HSE06 hybrid DFT run on AlLiTe2 in I-42d, no. 122 finished: calculated width of the largest electronic gap close to E_F = 3.134 eV, calculated E_LUMO − E_HOMO = 3.134 eV
DD-r²SCANH run on Al4As3P in Pm, no. 6 finished: calculated width of the largest electronic gap close to E_F = 2.530 eV, calculated E_LUMO − E_HOMO = 2.530 eV
r²SCAN+D3(BJ)-ATM run on MgSTe3Zn3 in Amm2, no. 38, neutral Mg vacancy, simulation box of 32 atoms (remark: doubtful: the moment doesn't fit the electron count, so bands are partly filled on this k-mesh) finished: calculated width of the largest electronic gap close to E_F = 0.609 eV, calculated E_LUMO − E_HOMO = 0.000 eV
HSE06 hybrid DFT run on FLaS in P6_3/mmc, no. 194, neutral S vacancy, simulation box of 24 atoms finished: calculated width of the largest electronic gap close to E_F = 2.687 eV, calculated E_LUMO − E_HOMO = 0.292 eV, cell spin magnetic moment = 0.000 μB, maximum local spin moment = 0.000 μB [measured: undoped FLaS (tetragonal, PbFCl type, P4/nmm): optical gap 3.0 eV (diffuse reflectance)]
LAK run on α-As2Te3 in C2/m, no. 12 finished: calculated width of the largest electronic gap close to E_F = 0.618 eV, calculated E_LUMO − E_HOMO = 0.618 eV [measured: band gap 1.0 eV (monoclinic, 0 K)]
HSE06 hybrid DFT run on CdPb2S2Se in P1, no. 1 finished: calculated width of the largest electronic gap close to E_F = 1.516 eV, calculated E_LUMO − E_HOMO = 1.516 eV
evGW0@r²SCAN run on wurtzite-stannite Cu2S4SiZn, Zn-site Sc, 1/4 substitution finished: calculated width of the largest electronic gap close to E_F = 1.787 eV [measured: undoped Cu2S4SiZn (orthorhombic, wurtzite-derived, Pmn21): band gap 3.04 eV]
DFT (PBEsol) run on CsFO7P2Si in P2_1, no. 4, Si-site Ga, 1/4 substitution finished: calculated width of the largest electronic gap close to E_F = 5.302 eV, calculated E_LUMO − E_HOMO = 0.000 eV
HSE06 hybrid DFT run on SnSi2Ge3 in P-4m2 finished: calculated width of the largest electronic gap close to E_F = 0.541 eV, calculated E_LUMO − E_HOMO = 0.541 eV
HSE06 hybrid DFT run on B4Mg in Pnma, no. 62 finished: calculated width of the largest electronic gap close to E_F = 0.727 eV, calculated E_LUMO − E_HOMO = 0.727 eV
HSE06 hybrid DFT run on hexagonal GaO3Y in P6_3cm, no. 185, Ga-site Zn, 1/6 substitution finished: calculated width of the largest electronic gap close to E_F = 3.635 eV, calculated E_LUMO − E_HOMO = 1.095 eV, cell spin magnetic moment = 1 μB, maximum local spin moment = 0.199 μB
HSE06 hybrid DFT run on Ba3Bi2Na3P in P31m, no. 157, neutral Na-on-Ba antisite defect, simulation box of 27 atoms finished: calculated width of the largest electronic gap close to E_F = 0.933 eV, calculated E_LUMO − E_HOMO = 0.000 eV
DFT (PBEsol) run on durangite (AlAsFNaO4) finished: calculated width of the largest electronic gap close to E_F = 3.646 eV, calculated E_LUMO − E_HOMO = 3.646 eV
r²SCAN+D3(BJ) run on Ga4Se3S in Pmc21 finished: calculated width of the largest electronic gap close to E_F = 1.542 eV, calculated E_LUMO − E_HOMO = 1.542 eV
HSE06 hybrid DFT run on SrO6Br2 in Cc finished: calculated width of the largest electronic gap close to E_F = 5.950 eV, calculated E_LUMO − E_HOMO = 5.950 eV
HSE06 hybrid DFT run on scheelite-type BaMoO4 finished: calculated width of the largest electronic gap close to E_F = 5.710 eV, calculated E_LUMO − E_HOMO = 5.710 eV [measured: band gap 4.43 eV (Urbach fit of absorption edge)]
HSE06+D3(BJ) run on In7GaSe5S3 in P3m1 finished: calculated width of the largest electronic gap close to E_F = 1.154 eV, calculated E_LUMO − E_HOMO = 1.154 eV
HSE06 hybrid DFT run on AlN5Sc4 in I4/m, no. 87, neutral Sc vacancy, simulation box of 30 atoms (remark: doubtful: the moment doesn't fit the electron count, so bands are partly filled on this k-mesh) finished: calculated width of the largest electronic gap close to E_F = 1.068 eV, calculated E_LUMO − E_HOMO = 0.000 eV, cell spin magnetic moment = 1.499 μB, maximum local spin moment = 0.432 μB
r²SCAN+rVV10 run on CsMnTe2 in P-1, Pb substituting for Mn, 1 in 8 (remark: doubtful: the moment doesn't fit the electron count, so bands are partly filled on this k-mesh) finished: calculated width of the largest electronic gap close to E_F = 0.288 eV, calculated E_LUMO − E_HOMO = 0.000 eV
DD-RSH-CAM run on MgO4Zn3 in Pmc2_1, no. 26, O-site N (site 1 of 4), 12.5% N doping (remark: doubtful) finished: calculated width of the largest electronic gap close to E_F = 0.587 eV, calculated E_LUMO − E_HOMO = 0.000 eV [measured: MgO4Zn3 (alloy, P63mc): band gap 3.83 eV (film, optical absorption)]
HSE06 hybrid DFT run on Al7InN8 in Pm, no. 6, N-site C (site 2 of 8), 1/16 substitution (remark: doubtful: the k-mesh, or the interpolation on it, may be too coarse) finished: calculated width of the largest electronic gap close to E_F = 2.619 eV, calculated E_LUMO − E_HOMO = 0.000 eV
B3LYP run on Rb2SbF5 in Cmcm, Pb substituting for Sb, 1 in 4 finished: calculated width of the largest electronic gap close to E_F = 4.385 eV, calculated E_LUMO − E_HOMO = 1.951 eV, cell spin magnetic moment = 1 μB, maximum local spin moment = 0.178 μB
DFT-LDA run on La2O6ScY in Pm, no. 6, neutral O vacancy (site 6 of 6), simulation box of 30 atoms finished: calculated width of the largest electronic gap close to E_F = 2.912 eV, calculated E_LUMO − E_HOMO = 0.363 eV
HSE06 hybrid DFT run on Ba2Nb2O7 in C2/m, La substituting for Ba, 1 in 6 finished: calculated width of the largest electronic gap close to E_F = 5.674 eV, calculated E_LUMO − E_HOMO = 0.000 eV
PBEsol0 run on BiIn2Sb in P-4m2, no. 115, In-site Tl, 1/16 substitution (remark: doubtful: the cell isn't fully relaxed) finished: calculated width of the largest electronic gap close to E_F = 0.919 eV, calculated E_LUMO − E_HOMO = 0.919 eV
DFT-LDA run on Ag4Ge2HgS7 in Cc, no. 9 finished: calculated width of the largest electronic gap close to E_F = 0.324 eV, calculated E_LUMO − E_HOMO = 0.324 eV
HSE06 hybrid DFT run on MgAu2F8 in P21/c, Bi substituting for Mg, 1 in 4 (remark: doubtful) finished: calculated width of the largest electronic gap close to E_F = 2.562 eV
r²SCAN+rVV10 run on MnPt2Se6, Se-site P (next to 1 Mn and 2 Pt) in a sheet, 1/18 substitution finished: calculated width of the largest electronic gap close to E_F = 0.359 eV, calculated E_LUMO − E_HOMO = 0.359 eV
SG4 run on CdMg4O8Zn3 in P1, no. 1 finished: calculated width of the largest electronic gap close to E_F = 1.250 eV, calculated E_LUMO − E_HOMO = 1.250 eV
B3LYP run on Sn2SrTe3 in Pmc2_1, no. 26 finished: calculated width of the largest electronic gap close to E_F = 1.337 eV, calculated E_LUMO − E_HOMO = 1.337 eV
B3PW91 run on tetragonal antiperovskite ClHLi2O finished: calculated width of the largest electronic gap close to E_F = 7.399 eV, calculated E_LUMO − E_HOMO = 7.399 eV
HSE06+D3(BJ) run on Sc2BiSbTe6 in P1, Br substituting for Te (site 4 of 6), 1 in 18 finished: calculated width of the largest electronic gap close to E_F = 1.062 eV, calculated E_LUMO − E_HOMO = 0.000 eV